Calculated properties

At the r2SCAN level, NbTiO₂ (space group R3̄m) shows a ΔHf of -2.48 eV atom⁻¹.
At the r2SCAN level, the (001) surface plane of PdSr₂ (space group Pnma) shows an E_vac − EF of 2.48 eV.
At the r2SCAN+U level, LaCeCuO4 (space group P3m1) shows a ΔHf of -3.08 eV atom⁻¹.
According to r2SCAN+rVV10, HP3-SiS₂ has a V/N of 21.7 Å^3/atom. Measurements on it find a volume of 21.34 Å³/atom (diffraction).
According to Boltzmann equation in r2SCAN, Be₄ZnSe₅ (space group R3m) (temperature: 300, grain: 20) has an orientation-averaged phonon thermal conductivity at room temperature from r²SCAN Boltzmann transport calculations of 25.30 W/(m K), a minimum over directions of the lattice thermal conductivity κl at room temperature from r2SCAN Boltzmann transport of 12.89 W/(m K), a highest-to-lowest directional ratio of lattice thermal conductivity κl at room temperature obtained by solving the BTE with r2SCAN force constants of 2.45, an average frequency-normalised phonon linewidth at room temperature (Boltzmann transport, r2SCAN) of 0.49 %, a fraction of the phonon thermal conductivity carried by interband tunneling at room temperature (r2SCAN BTE) of 1.32 % and an average lattice thermal conductivity at room temperature for a grain size of 20 nm (r2SCAN) of 6 W/(m K).
According to r2SCAN, InCsP (space group C2/m) has a density of 4.89 g cm⁻³, a ΔE vs. competing phases of -45 meV atom⁻¹ and a cohesive energy Ec of 2.69 eV atom⁻¹.
At the the Boltzmann equation for a metal (on r2SCAN's electron-phonon coupling, with PBEsol's spin-orbit correction) level, In₃AsTe₂ (space group P3̄m1) (spin-orbit: if heavy) shows a ρph(300 K) of 15.68 micro-ohm cm, a lowest principal value of ρe-ph at room temperature from r2SCAN with any correction for spin-orbit interaction of 15.66 micro-ohm cm, a ρ_max/ρ_min over directions (r2SCAN, SOC-corrected where applicable) of 1.00, an electron MFP at room temperature (r²SCAN, incl. SOC correction if any) of 10.7 nm, a Drude momentum relaxation time of electrons at room temperature in r2SCAN, with any spin-orbit coupling correction included of 8.6 fs and a r2SCAN resistivity of a square wire of width 8 nm at room temperature, including any spin-orbit correction of 36.7 micro-ohm cm.
At the r2SCAN+rVV10 level, TiGeTe (space group P4/nmm) shows a V/N of 20.8 Å^3/atom.
According to the Wannier-Mott model (on r2SCAN's masses and permittivity), Ga₂ZnON₂ (space group P3m1) (remark: by the Wannier-Mott model) has a calculated exciton binding energy included in the optical gap of 0.07 eV.
According to a learned potential, harmonic, on a structure that the potential relaxed and DFT didn't, ScGeTaN₄ (space group P4₁22) has a lowest Γ-point optical phonon frequency from a machine-learned potential (negative if imaginary) of -96 1/cm, a highest zone-centre mode wavenumber from an ML force field neglecting LO/TO splitting of 820 1/cm, a lowest phonon frequency at cell-doubling wavevectors from a machine-learning potential (negative if imaginary) of -38 1/cm, a wavenumber of the largest imaginary mode from a machine-learned force field (written as negative, 0 if absent) of -96 1/cm and an upper limit of the phonon spectrum predicted by an ML potential of 820 1/cm.
At the r2SCAN level, the (011) surface plane of ThYB₅ (space group P2₁/c) shows a surface formation energy of 1.85 J/m^2.
According to Boltzmann equation in r2SCAN, with Be's mass set to 24.3, BeAl2SiN4 (space group I-42m) (temperature: 300, grain: 20, mass of: Be, mass: 24.3) has a wave-like tunneling fraction of the lattice thermal conductivity at room temperature from the Boltzmann transport equation in r2SCAN with the mass of one element altered of 0.40 %, a r2SCAN BTE 4ph share of heat-carrying phonon scattering at room temperature with mass substitution on one element of 3.5 %, a mean free path above which phonons carry half of the heat at room temperature (Boltzmann transport equation, r²SCAN, altered mass for one element) of 97.9 nm, a BTE-calculated LTC along the a axis at room temperature using r2SCAN with one element assigned a different mass of 72.40 W/(m K), a b-direction κph at room temperature from the Peierls–Boltzmann equation at the r²SCAN level, with one element assigned a different atomic mass of 72.40 W/(m K) and a κph ∥ c (300 K, phonon BTE, DFT-r2SCAN, modified mass for one element) of 74.53 W/(m K).
According to r2SCAN+rVV10, Cs₂SiTe₃ (space group C2/m) has a ΔE vs. competing phases of -5 meV atom⁻¹.
According to PBEsol, Tc₂Nb₂C₃ (space group C2/m) has a magnetic moment of 0.00 Bohr magnetons per atom.
According to r2SCAN+U, Ti₄Cu₃Li₂Na₃O₁₂ (space group P1̄) has a ΔHf of -2.46 eV atom⁻¹.
According to r2SCAN+rVV10, AlYLa₂Te₆ (space group Cmc2₁) (temperature: 300) has a c-axis lattice thermal conductivity at room temperature from the Boltzmann transport equation with r2SCAN of 1.40 W/(m K).
According to rev-vdW-DF2, ordered W₀.₅Mo₀.₅Se₂ (space group P6̄m2) has a V/N of 20.6 Å^3/atom.
At the phonons alone in r2SCAN, at 300 K level, Zr₃B₂C₂ (space group R3̄m) shows a r2SCAN electron mean free path at room temperature of 19.6 nm.
According to HSE06, ScY₇O₁₂ (space group R3̄) has a magnetic moment of 0.00 Bohr magnetons per atom.
According to r2SCAN, GaRhMg (space group P3̄m1) has a K0 of 109 GPa.
According to HSE06, Ta2Co2InSb (space group P-4m2) (temperature: 300) has a component of the lattice thermal conductivity tensor along c at room temperature (DFT-HSE06, BTE) of 18.37 W/(m K).
According to r2SCAN, the (110) surface plane of Ge₄TeO₁₁ (space group P1̄) has a surface formation energy of 1.10 J/m^2.
At the r2SCAN level, CrTl₂LiF₆ (space group P3̄m1) (remark: the magnetic order is undecided) shows a max. atomic moment of 2.41 μ_B, a magnetization of 0.25 T and an energy by which FM order is favored over the best competing order of 0.0 meV per magnetic atom.
At the PBEsol level, GaScO₃ (space group Pna2₁) shows a lowest eigenvalue of the piezoelectric strain tensor d_3jk (field along polar axis 3) of 0.1 pC/N, a maximum thickness-shear electromechanical coupling coefficient k² of 0.7 %, a maximum e31,f of 0.19 C/m2 and a highest thin-film figure of merit for energy harvesting (e31,f²/ε) of 0.2 GPa.